TaMoSe2Te2 in P3m1 by HSE => density of states within about 0.2 eV of the Fermi level 0.377 states/eV per atom
Na2SnBr4 in Cmmm by GGA-PBEsol => shear modulus (Hill average) 7.57 GPa, Young's modulus (Hill average) 19.02 GPa, Poisson's ratio (Hill average) 0.257, longitudinal speed of sound in a polycrystal 2.481 km/s, transverse speed of sound in a polycrystal 1.419 km/s
Ca2ScRuO6 in Fm-3m by mBEEF (remark: not the ground state) => formation energy -2.66 eV per atom
Mg$_3$Zn$_2$S$_3$Se$_2$ in R3m by AK13 => theoretical smallest direct gap 3.558 eV
1T-NbTe$_2$ in P$\bar{3}$m1 by r²SCAN+rVV10 => density of states within about 0.2 eV of the Fermi level 0.632 states/eV per atom, mean Fermi velocity 4.534 10⁵ m/s
epsilon-InSe by HSE06+D3 => volume 30.1 Å³ per atom
Ba$_2$LuAsO$_6$ in Fm$\bar{3}$m by r²SCAN => static dielectric constant 18.9
wurtzite BeO in P6$_3$mc, +1% axial strain in the [11$\bar{2}$0] direction by DD-r²SCANH => theoretical band gap 11.42 eV [experiment: unstrained BeO (wurtzite, P63mc): band gap = 10.6 eV]
ZnZrIrNi in F$\bar{4}$3m by GGA-PBEsol (remark: without LO-TO splitting) => highest zone-center phonon frequency 218 cm⁻¹
PbAs$_2$Te$_4$ in R$\bar{3}$m by optB88-vdW (remark: doubtful: the gap is so narrow that the bands may be inverted) => hole mass (harmonic mean over directions) 0.165 m_e
Hg3ZnSe4 in I-42m by SevenNet-0 (machine-learned potential) => elastic constant C44 17.04 GPa, Poisson's ratio (Hill average) 0.377, longitudinal speed of sound in a polycrystal 2.925 km/s, transverse speed of sound in a polycrystal 1.300 km/s, elastic Debye temperature 142.2 K
La$_4$O$_4$TeS in Cmmm by PET-OMAD-S (machine-learned potential) => bulk modulus 63 GPa
CsRb$_3$Tl$_2$In$_2$Te$_4$ in Pm by HSE => mean electron effective mass 0.41 electron masses
CdHg$_2$S$_3$ in Imm2 by HSE => theoretical smallest direct gap 0.920 eV
V$_5$Fe$_3$ in Cmmm by PBEsol+DMFT => theoretical band gap 0.00 eV
Rb$_2$SiH$_6$ in Fm$\bar{3}$m by MACE-MPA-0 (machine-learned potential) => volume 14.6 Å³ per atom
La2TaNb3Co4 in C222 by optB86b-vdW (remark: doubtful: it includes the strain energy of another functional's geometry) => formation energy -0.07 eV per atom
BaSr3Te4 in Cmmm by GGA-PBEsol => hole mass (harmonic mean over directions) 0.336 m_e, shear modulus (Hill average) 20.53 GPa, Young's modulus (Hill average) 51.45 GPa, Poisson's ratio (Hill average) 0.253, longitudinal speed of sound in a polycrystal 3.510 km/s
TaNiGa in F$\bar{4}$3m, biaxially strained by +2% in the (001) plane by r²SCAN => energy relative to the unstrained cell 12.28 meV/atom, mean in-plane stress, positive in tension 6.220 GPa
HgGeS in P3m1 by optB86b-vdW => volume 25.5 Å³ per atom
Ta6Te3S in Amm2 by r²SCAN+D3(BJ) (remark: without LO-TO splitting) => highest zone-center phonon frequency 306 cm⁻¹
ScInC in R-3m by r²SCAN (remark: doubtful: the cells may differ in a second way, such as a distortion that only some of them made, so their differences needn't come from the stated change) => volume 17.0 Å³ per atom
WMoC$_2$ in Pmm2 by r²SCAN => density of states within about 0.2 eV of the Fermi level 0.174 states/eV per atom, mean Fermi velocity 5.105 10⁵ m/s
NiAu2Zn in Fm-3m by r²SCAN => volume 14.6 Å³ per atom
InGa$_2$AlSb$_4$ in Amm2 by HSE => mean distance from Ga to its 4 nearest neighbours 2.676 Å
Cs$_2$RbAsF$_6$ in Fm$\bar{3}$m by DFT-LDA => volume 19.4 Å³ per atom
YRhC2 in Amm2 by HSE => volume 13.2 Å³ per atom
Al2BAs3 in I-4m2, +1.5% biaxial strain in the (001) plane, other dimensions held by DSH => theoretical smallest direct gap 1.543 eV
ScPdZnSn in F$\bar{4}$3m by HSE12s+SOC => density of states within about 0.2 eV of the Fermi level 0.396 states/eV per atom, mean Fermi velocity 7.042 10⁵ m/s
VFe$_2$Ni in R$\bar{3}$m by GGA-PBEsol => density of states within about 0.2 eV of the Fermi level 1.268 states/eV per atom, mean Fermi velocity 2.649 10⁵ m/s, spin polarisation near the Fermi level -25.54 %, largest spin moment on one atom 1.659 μB
RbKPdBr$_3$Cl in Pm by HSE => volume 35.8 Å³ per atom
GaSeF in C2/m by SevenNet-l3i5+D3(BJ) (machine-learned potential) => formation energy -1.43 eV per atom